antifluorite Mg2Ge (Fm-3m); r2SCAN+rVV10; B0: 57 GPa [measured: bulk modulus 54.6 GPa (Voigt average from measured stiffnesses)]
InMg2BiN4 (Pmn21), (001) facet; r²SCAN (remark: may be polar); γ_surf: 1.6 J m-2
Sr3Al2O6 (I4/mmm); r²SCAN; calculated electronic band gap: 2.6 eV [measured: Sr3Al2O6 (Pa-3): band gap 6.3 eV]
Sn2BaS3 (P21/m); Boltzmann equation in r2SCAN+rVV10; proportion of κL due to wave-like phonon tunnelling at 300 K (Boltzmann equation, r2SCAN): 22.77 %; lattice thermal conductivity anisotropy ratio κ_max/κ_min at 300 K (BTE, r2SCAN): 1.09; 300 K lattice thermal conductivity (LTC) in the lowest-κ direction from r2SCAN Boltzmann transport calculations: 0.91 W/m-K; average frequency-normalised phonon linewidth at 300 K (Boltzmann transport, r2SCAN): 3.59 %; r2SCAN BTE lattice thermal conductivity at 300 K, averaged over x, y and z: 0.94 W/m-K
WDySrNaO6 (F-43m); r2SCAN+rVV10 (remark: 4f levels left out); calculated electronic band gap: 3.0 eV
ordered ScSe0.5S0.5 (R3m); r²SCAN; magnetization M: 0.0 μ_B/atom
Cu2SiSe3 (Cc); HSEsol; formation enthalpy: -0.4 eV/atom
InCd2AgS4 (Pmn21), (120) facet; r²SCAN; γ_surf: 0.4 J m-2
AgHg2AlTe4 (I-42m); r²SCAN; κL along a at 300 K (BTE, r2SCAN): 0.71 W/m-K; b-axis lattice thermal conductivity at 300 K from the Boltzmann transport equation with r2SCAN: 0.71 W/m-K; lattice thermal conductivity along [001] at 300 K obtained by solving the BTE with r2SCAN force constants: 0.63 W/m-K; phonon mean free path at 50% cumulative lattice thermal conductivity at 300 K (BTE, r2SCAN): 64.4 nm; isotopically pure average lattice thermal conductivity at 300 K (r2SCAN, BTE): 0.68 W/m-K; four-phonon (4ph) share of scattering among the phonons responsible for heat transport at 300 K from the Peierls–Boltzmann equation in r2SCAN: 37.0 %
Bi3Ca7O2 (I4/mmm), (110) facet; r2SCAN+rVV10; γ_surf: 0.7 J m-2
monoclinic hafnium(IV) oxide (P21/c); PBEsol, harmonic; softest optical mode frequency at q = 0 in GGA-PBEsol (negative if unstable): 116 cm-1; highest Γ-point phonon frequency without LO-TO splitting (PBEsol): 756 cm-1; minimum phonon wavenumber over wave vectors that double the unit cell (DFT-PBEsol, negative when imaginary): 78 cm-1; largest imaginary phonon frequency from PBEsol (shown as negative, 0 if none): 0 cm-1; maximum phonon frequency (PBEsol): 790 cm-1; PBEsol mean phonon frequency ⟨ω⟩: 363 cm-1 [measured: highest zone-centre phonon 774 cm⁻¹ (monoclinic, highest Raman-active mode, Raman spectroscopy)]
MgCu3O4 (P42/m); r2SCAN+U; formation enthalpy: -1.3 eV/atom
zircon-type thulium(III) phosphate; r2SCAN+rVV10; B0: 171 GPa [measured: bulk modulus 144 GPa (zircon, 300 K, high-pressure XRD)]
kesterite SnZnAg2Te4, wavelength: 840, thickness: 500, diameter: 5, bias: 0, gap: HSE06, bands: semilocal; AMSET (on r2SCAN's bands); electron mobility in the photodiode: 3113.7 cm² V⁻¹ s⁻¹; hole drift mobility in the photodiode: 187.7 cm² V⁻¹ s⁻¹
Rb5AsS4Br2 (Amm2); r2SCAN with independent particles and HSE06's gap, at 589 nm; optical birefringence at λ = 589 nm (provided ħω is below the direct bandgap): 0.012; n at 589 nm (for ħω < direct Eg): 1.80
Ge19Sb4I4 (P-43n), (100) facet; r²SCAN; γ_surf: 0.7 J m-2
Sr3Bi2O (Pbam); HSE06; calculated min. direct gap: 0.28 eV
RuMo2B2 (Pnnm); G0W0@r2SCAN; hot-electron lifetime at 2 eV (G0W0): 5.7 fs; electron inelastic mean free path λ at 2 eV in the G0W0 approximation: 1.4 nm; electron inelastic mean free path λ at 5 eV in the G0W0 approximation: 0.6 nm; quasihole lifetime at 2 eV from one-shot GW: 8.1 fs; hole λ_inel (2 eV, G₀W₀): 1.7 nm
InLaO (P4/nmm), temperature: 300; r²SCAN (remark: without scattering by electrons; metallic, and in good metals electrons carry most of the heat; the lattice part leaves out scattering by electrons, so may be too high); highest directional κL at 300 K (r2SCAN): 2.82 W/m-K; isotopically pure average lattice thermal conductivity at 300 K (r2SCAN, BTE): 2.18 W/m-K; κL along a at 300 K (BTE, r2SCAN): 2.82 W/m-K; b-axis lattice thermal conductivity at 300 K from the Boltzmann transport equation with r2SCAN: 2.82 W/m-K; lattice thermal conductivity along [001] at 300 K obtained by solving the BTE with r2SCAN force constants: 0.88 W/m-K
marcasite-type nickel diantimonide; r²SCAN; B0: 96 GPa
InSb3S6 (Cmc21); HSE06+D3; magnetization M: 0.0 μ_B/atom
matlockite-type bismuth(III) oxychloride; HSE06+D3; magnetization M: 0.0 μ_B/atom
Nb8AlC4 (C2/m); r²SCAN; electron-phonon resistivity at 300 K: 82 micro-ohm cm
Cu2ZnSiTeS3 (Cm); AMSET (on r2SCAN's bands); electron mobility in the photodiode: 307.3 cm² V⁻¹ s⁻¹; hole drift mobility in the photodiode: 33.8 cm² V⁻¹ s⁻¹
SnMnCdO4 (Imma); r2SCAN+U; B0: 141 GPa
AuSmSb2 (P4/nmm), (101) facet; r²SCAN; work function φ: 4.5 eV
Cu2SiS3 (Cmc21), (010) surface; r²SCAN; γ_surf: 0.4 J m-2
La2Sr2O5 (Cmce); PBEsol, with HSE06's band energies; acoustic phonon contribution to electron resistivity (to the nearest 5%): 0.00 %; electron transport lifetime τtr: 10 fs; electron mobility along the highest-mobility axis (full matrix elements): 23 cm² V⁻¹ s⁻¹; magnitude of the Seebeck coefficient at an electron concentration of 10¹⁸ cm⁻³ in that model: 480 μV/K; electron density-of-states effective mass (HSE06): 1.38 m_0; weighted electron mobility μ(m*_DOS/me)^(3/2): 25 cm² V⁻¹ s⁻¹
Ti3ZnN2 (P63/mmc); phonons alone in r2SCAN, at 300 K; mean free path of conduction electrons at 300 K with the r2SCAN meta-GGA: 5.6 nm
Nb3Ti5 (P4/mmm); r²SCAN; current spin polarization (I_maj − I_min)/(I_maj + I_min): 0.00 %; smallest unscreened plasma frequency for any polarisation direction: 2.70 eV; largest principal plasma frequency: 3.42 eV; ρλ product: 12.7 10⁻¹⁶ Ω m²; best-axis ρλ product: 11.1 10⁻¹⁶ Ω m²; ρ × λ (worst-case axis): 18.0 10⁻¹⁶ Ω m²
Ta2Sr4O9 (P-3c1); r2SCANh; formation enthalpy: -3.2 eV/atom
NiTa2As (P21/m); r²SCAN; B0: 225 GPa